First-principles data

| Crystal | Space group | experimental value | Theory | Remark | Result |
|---|---|---|---|---|---|
| SrAuO2 | C2/m | - | hybrid DFT (HSE06) | - | K_HSE06 88.8 GPa; HSE06 shear modulus G 36 GPa; modulus of elasticity (HSE06) 96 GPa |
| cubic LiScSe2 | Fd-3m | - | hybrid DFT (HSE06) | - | K_HSE06 51 GPa; HSE06 shear modulus G 34 GPa; modulus of elasticity (HSE06) 84 GPa |
| Ca5Y3S8 | R-3m | - | hybrid DFT (HSE06) | - | K_HSE06 74 GPa; HSE06 shear modulus G 49 GPa; modulus of elasticity (HSE06) 121 GPa |
| monoclinic YMoN3 | C2/c | - | hybrid DFT (HSE06) | - | K_HSE06 70.9 GPa; HSE06 shear modulus G 48 GPa; modulus of elasticity (HSE06) 116 GPa |
| rhombohedral BaZn(CO3)2 | R-3 | - | hybrid DFT (HSE06) | - | K_HSE06 80 GPa; HSE06 shear modulus G 26 GPa; modulus of elasticity (HSE06) 70 GPa |
| tetragonal CdInAlTe4 | I-4 | - | hybrid DFT (HSE06) | - | K_HSE06 25.8 GPa; HSE06 shear modulus G 16 GPa; modulus of elasticity (HSE06) 39 GPa |
| Magnéli phase V5O9 | - | - | hybrid DFT (HSE06) | - | K_HSE06 193 GPa; HSE06 shear modulus G 95.3 GPa; modulus of elasticity (HSE06) 246 GPa |
| orthorhombic BaY2ZnO5 | Pnma | - | hybrid DFT (HSE06) | - | K_HSE06 136 GPa; HSE06 shear modulus G 68 GPa; modulus of elasticity (HSE06) 175 GPa |
| cubic Zn8Se7S | F-43m | - | hybrid DFT (HSE06) | - | K_HSE06 64 GPa; HSE06 shear modulus G 30 GPa; modulus of elasticity (HSE06) 77 GPa |
| tetragonal ZrAsS | P4/nmm | - | HSE06+D3 | - | K_HSE06 137 GPa; HSE06 shear modulus G 40 GPa; modulus of elasticity (HSE06) 110 GPa; Pugh's ratio B/G 3.40; minimum shear modulus 6.3 GPa |
| Ba2Cu2O5 | Pna21 | - | hybrid DFT (HSE06) | - | K_HSE06 54 GPa; HSE06 shear modulus G 22 GPa; modulus of elasticity (HSE06) 59 GPa |
| YAlO3 | Pnma | bulk modulus 192 GPa | hybrid DFT (HSE06) | - | K_HSE06 210.1 GPa; HSE06 shear modulus G 125 GPa; modulus of elasticity (HSE06) 314 GPa |
| rock-salt PbSe | Fm-3m | bulk modulus 54 GPa (clausthalite), shear modulus 25.4 GPa, Young's modulus 64.8 GPa | hybrid DFT (HSE06) | - | K_HSE06 51 GPa; HSE06 shear modulus G 30 GPa; modulus of elasticity (HSE06) 75 GPa |
| Zn2TeSe | P-4m2 | - | hybrid DFT (HSE06) | - | K_HSE06 54 GPa; HSE06 shear modulus G 26 GPa; modulus of elasticity (HSE06) 68 GPa; average sound velocity 2.465 km/s; minimum shear modulus 17.0 GPa |
| tetragonal V2WO6 | P42/mnm | - | hybrid DFT (HSE06) | - | K_HSE06 231 GPa; HSE06 shear modulus G 109 GPa; modulus of elasticity (HSE06) 282 GPa |
| orthorhombic CsErZnTe3 | Cmcm | - | HSE06+D3 | - | K_HSE06 25 GPa; HSE06 shear modulus G 17 GPa; modulus of elasticity (HSE06) 42 GPa; average sound velocity 1.851 km/s; minimum shear modulus 10.8 GPa |
| Ti2SnO6 | P-31m | - | hybrid DFT (HSE06) | - | K_HSE06 228 GPa; HSE06 shear modulus G 121 GPa; modulus of elasticity (HSE06) 309 GPa |
| Cd5TeS4 | I-4m2 | - | HSE06+D3 | - | K_HSE06 61 GPa; HSE06 shear modulus G 16 GPa; modulus of elasticity (HSE06) 44 GPa; average sound velocity 1.977 km/s; minimum shear modulus 8.6 GPa |
| tetragonal CuIn3As2Te2 | P-4m2 | - | HSE06+D3 | - | K_HSE06 60 GPa; HSE06 shear modulus G 26 GPa; modulus of elasticity (HSE06) 68 GPa; average sound velocity 2.32 km/s; minimum shear modulus 16.3 GPa |
| zinc-blende beryllium telluride | - | bulk modulus 66.8 GPa (zinc blende (B3), powder, 300 K) | hybrid DFT (HSE06) | - | K_HSE06 60.2 GPa; HSE06 shear modulus G 44 GPa; modulus of elasticity (HSE06) 106 GPa |
| tetragonal Cd3BeS4 | I-42m | - | hybrid DFT (HSE06) | - | K_HSE06 67.5 GPa; HSE06 shear modulus G 26 GPa; modulus of elasticity (HSE06) 70 GPa |
| orthorhombic hafnium carbodiimide | Pbcn | - | hybrid DFT (HSE06) | relaxed again to a b axis 13% longer than its try's | K_HSE06 64 GPa; HSE06 shear modulus G 21 GPa; modulus of elasticity (HSE06) 57 GPa |
| cubic antiperovskite Sr3BiN | - | - | hybrid DFT (HSE06) | - | K_HSE06 47 GPa; HSE06 shear modulus G 40 GPa; modulus of elasticity (HSE06) 93 GPa |
| calcite-type aluminum orthoborate | - | bulk modulus 207.2 GPa (synchrotron powder XRD in a diamond anvil cell at room temperature) | hybrid DFT (HSE06) | - | K_HSE06 226 GPa; HSE06 shear modulus G 151 GPa; modulus of elasticity (HSE06) 370 GPa |